Computed values

LaRhGeO [P4/nmm]; DFT (PBEsol); volume 17.9 Å³ per atom
Pt4NiPd3Au4Ga4 [I4mm]; HSE06 hybrid DFT; volume 15.1 Å³ per atom
TiCo2Al5 [I4/mmm]; r2SCAN+rVV10; volume 13.4 Å³ per atom
ordered NiSi0.5Ge0.5 [P2_1]; PET-OMat-S (machine-learned potential); volume 12.3 Å³ per atom
Ca2SnO4 [I4/mmm]; SevenNet-l3i5 (machine-learned potential); volume 14.2 Å³ per atom; vs experiment: Ca2SnO4 (Pbam): volume 13.02 Å³/atom (diffraction)
NiPtBi3 [P2_1/m]; DFT (PBEsol); volume 22.8 Å³ per atom
Ti2NiPd [Cmmm]; DFT (PBEsol); volume 14.0 Å³ per atom
PtCoRh3Ni3 [Pmm2]; DFT (PBEsol); volume 12.3 Å³ per atom
Mg3Y3RhPd2 [P-62m]; r2SCAN+D3(BJ)-ATM; volume 21.1 Å³ per atom
HgZn2S3 [Imm2]; HSE06 hybrid DFT; volume 21.8 Å³ per atom
Sr4Pt2Pd [R-3m]; PET-OMat-S (machine-learned potential); volume 29.1 Å³ per atom
CaSe [P6_3/mmc]; PET-MAD-S 1.6 (machine-learned potential); volume 32.0 Å³ per atom
ordered MoS1.5Te0.25Se0.25 [P1]; HSE06+D3; volume 18.9 Å³ per atom
Rh5In6 [Immm]; r2SCAN meta-GGA; volume 17.6 Å³ per atom
CaAsP2 [P-1]; DFT (PBEsol); volume 20.3 Å³ per atom
TiB [Cmcm]; DFT (PBEsol) (remark: doubtful: it relaxed to a cell whose proportions differ from the given one's by over 8%); volume 10.4 Å³ per atom; vs experiment: TiB (Pnma): volume 10.67 Å³/atom (diffraction)
ScPdAu4 [C2/m]; r2SCAN+D3(BJ)-ATM; volume 17.1 Å³ per atom
ordered Ga0.4Al0.6N [I4/mmm]; PET-OMat-S (machine-learned potential); volume 8.9 Å³ per atom
Ti3NbFe2 [P4/mmm]; r2SCAN meta-GGA; volume 14.3 Å³ per atom
MnPt4Ni5 [P4/m]; SevenNet-l3i5 (machine-learned potential); volume 13.1 Å³ per atom
CoCuAl2 [Cmme]; PET-OMat-S (machine-learned potential); volume 12.5 Å³ per atom
La2AlGaO6 [P21/c]; r2SCAN meta-GGA; volume 11.3 Å³ per atom
SrTeO4 [P2/c]; HSE06 hybrid DFT; volume 14.6 Å³ per atom; vs experiment: SrTeO4 (Pbcn): volume 15.40 Å³/atom (295 K, diffraction)
HfGeO4 [P4/nbm]; r2SCAN meta-GGA; volume 10.2 Å³ per atom; vs experiment: HfGeO4 (I41/a): volume 10.34 Å³/atom (diffraction)
Hf3NbAl2 [P-3m1]; DFT (PBEsol); volume 18.6 Å³ per atom
Ti10PdPt [C2/m]; HSE06 hybrid DFT; volume 16.4 Å³ per atom
ordered Hf0.5Zr0.5TaW2C4 [P-1]; DFT (PBEsol); volume 10.9 Å³ per atom
V16ON [Cmmm]; HSE06 hybrid DFT; volume 12.2 Å³ per atom
LiAgCuPS4 [Aem2]; DFT (PBEsol); volume 18.9 Å³ per atom
SrTiO3 [R3m]; DFT-LDA; volume 11.5 Å³ per atom; vs experiment: SrTiO3 (Pm-3m): volume 11.85 Å³/atom (diffraction)
Pb4SnTe5 [Immm]; DFT (PBEsol); volume 33.0 Å³ per atom
Mg2ScAs2 [P-3m1]; r2SCAN meta-GGA; volume 20.8 Å³ per atom